DFT results

DFT-PBEsol predicts that Sn<sub>2</sub>BiPSe<sub>5</sub> in Cmc2<sub>1</sub>, no. 36 has a formation energy per atom of -0.19 eV atom⁻¹.
DFT-r2SCAN predicts that Al<sub>7</sub>P<sub>4</sub>Sb<sub>3</sub> in R3, no. 146 has a formation energy per atom of -0.49 eV atom⁻¹.
BEEF-vdW gives TaRuNiPt in Pmmm, no. 47 a formation energy per atom of -0.45 eV atom⁻¹.
mBEEF gives ZnGeSe in P3m1, no. 156 (remark: doubtful: it includes the strain energy of another functional's geometry) a formation energy per atom of 0.06 eV atom⁻¹.
DFT-HSE06 gives ZrAg3 in P4/nmm (remark: doubtful: it includes the strain energy of another functional's geometry) a formation energy per atom of -0.02 eV atom⁻¹.
RPA@r2SCAN gives Ti<sub>2</sub>AuAg in Pmma, no. 51 a formation energy per atom of -0.24 eV atom⁻¹.
DFT-HSE06 gives Hf<sub>5</sub>Al<sub>2</sub>N<sub>3</sub> in R-3m, no. 166 (remark: doubtful: it includes the strain energy of another functional's geometry) a formation energy per atom of -1.26 eV atom⁻¹.
DFT-PBEsol predicts that LaPtAuAl<sub>2</sub> in P4/nmm, no. 129 has a formation energy per atom of -0.94 eV atom⁻¹.
mBEEF gives Ti3S5Se in R3 (remark: doubtful: it includes the strain energy of another functional's geometry) a formation energy per atom of -1.36 eV atom⁻¹.
vdW-DF2 gives rutile-type PdF2 in P42/mnm (started as Pnnm) a formation energy per atom of -1.40 eV atom⁻¹. Experimentally, it has a formation enthalpy of -495 kJ/mol (at 298 K, by solution calorimetry).
PET-OMAD-S (machine-learned potential) gives TaC in P6<sub>3</sub>/mmc, no. 194 a formation energy per atom of -0.47 eV atom⁻¹. As measured, TaC (Fm-3m) has a formation enthalpy of -146.5 kJ/mol (298 K).
PBEsol+D3 gives Cd<sub>4</sub>HgS<sub>2</sub>Te<sub>3</sub> in Cm, no. 8 (remark: doubtful: it includes the strain energy of another functional's geometry) a formation energy per atom of -0.37 eV atom⁻¹.